First-principles data

With PBEsol, we obtain for the (11-20) surface of HfZr3Sb2P2 in P3m1 (3.8 Å film) a calculated band gap of 0.0 eV. Calculations on MnFe4PtNi2 in Cm with LDA yield a calculated band gap of 0.0 eV. Calculations on Cd4ZnSTeSe3 in C2 with HSE06 yield a calculated band gap of 1.5 eV. Calculations on the (100) surface of Ir4Ni5 in I4/mmm (7.8 Å thick) with HSE06 yield a calculated band gap of 0.0 eV. With HSE06, we obtain for the (110) surface of Ni5Ga4Al in P4/mmm (6.1 Å film) a calculated band gap of 0.0 eV. With BEEF-vdW, we obtain for La2Cu8AlIn in Immm a calculated band gap of 0.0 eV. Calculations on the (110) surface of Mg2Y3Ag in P4/mmm (10.4 Å thick) with HSE06 yield a calculated band gap of 0.0 eV. With PBEsol, we obtain for the (010) surface of BaSr4Ca8 in C2/m (8.5 Å thick) a calculated band gap of 0.0 eV. With HSEsol, we obtain for Ti2MoC3 in Pnma a calculated band gap of 0.0 eV. Measurements on ZnCdSe2 (alloy, F-43m) find a band gap of 2.1 eV (experimental value quoted from Adachi's 2009 compilation). Calculations on ZnCdSe2 in Pmn21 with HSE06 yield a calculated band gap of 1.9 eV. Calculations on K2Sn4Se5S3 in P1 with r2SCAN yield a calculated band gap of 1.8 eV. With r2SCAN+rVV10, we obtain for the (001) surface of Ag2Zn8Ga in C2/m (12.7 Å thick) a calculated band gap of 0.0 eV. With r2SCAN+SOC, we obtain for Sr4IrAu in P4/mmm a calculated band gap of 0.0 eV. Calculations on a (0001) film of MgFe6Ge4 (about 13 Å thick (on the ordered crystal's own axes)) with vdW-DF-C09 yield a calculated band gap of 0.0 eV. Calculations on a sheet of HfSnS4 in Pmc21 (3 layers) with HSE06+D3 yield a calculated band gap of 1.2 eV. In experiments on bulk InGaP2 (phase not stated), the band gap is 1.86 eV (lattice-matched to GaAs; varies with ordering). Calculations on the (11-20) surface of InGaP2 in R-3m (8.0 Å film) with HISS+SOC yield a calculated band gap of 1.7 eV. With LDA, we obtain for a 2D sheet of InS a calculated band gap of 1.6 eV. Calculations on CdHgZn3S5 in Pm with HSE06 yield a calculated band gap of 2.1 eV. With r2SCAN, we obtain for La2Ru2Al in C2/c a calculated band gap of 0.0 eV. Calculations on the (100) surface of MgPt2Al in I4/mmm (8.2 Å thick) with r2SCAN yield a calculated band gap of 0.0 eV. With r2SCAN, we obtain for the (101) surface of TaNb2Mo3 in P4/mmm (9.1 Å thick) a calculated band gap of 0.0 eV. Calculations on InSnTe in R-3m with HSE06+D3(BJ) yield a calculated band gap of 0.3 eV. With HISS, we obtain for YCu4P2 in P42/mnm a calculated band gap of 0.0 eV. With HSEsol, we obtain for a (010) thin film of Hg3ZnS4 (slab thickness of about 8 Å, indexed in the ordered cell, S atoms nearest the surface replaced with Te) a calculated band gap of 1.6 eV. With PBEsol, we obtain for a (10-10) thin film of CdSe (thickness ≈ 11 Å, Te substituted for the outermost Se) a calculated band gap of 0.8 eV. Calculations on the (100) surface of Cs2CaCl2I2 in I4/mmm (5.4 Å thick) with HSE06 yield a calculated band gap of 5.0 eV. With HSE06, we obtain for the (010) surface of VPd11 in Cmmm (11.6 Å thick) a calculated band gap of 0.0 eV. Calculations on a (001) film of IrNiO4 (about 10 Å thick (on the ordered crystal's own axes)) with MS1 yield a calculated band gap of 0.0 eV. Calculations on the (11-20) surface of WMo2CrN4 in P-6m2 (5.6 Å thick) with r2SCAN yield a calculated band gap of 0.0 eV. With r2SCAN+rVV10, we obtain for a 2D sheet of FeNiTe in P-3m1 (2-layer slab) a calculated band gap of 0.0 eV. Calculations on a (010) thin film of BeZnS2 (approximately 12 Å in thickness, {10-10}-oriented in the parent hexagonal frame, tellurium in place of the outermost sulfur) with r2SCAN yield a calculated band gap of 1.6 eV. With HSE06, we obtain for the (110) surface of SrNi4P2 in Cmmm (14.9 Å thick) a calculated band gap of 0.0 eV.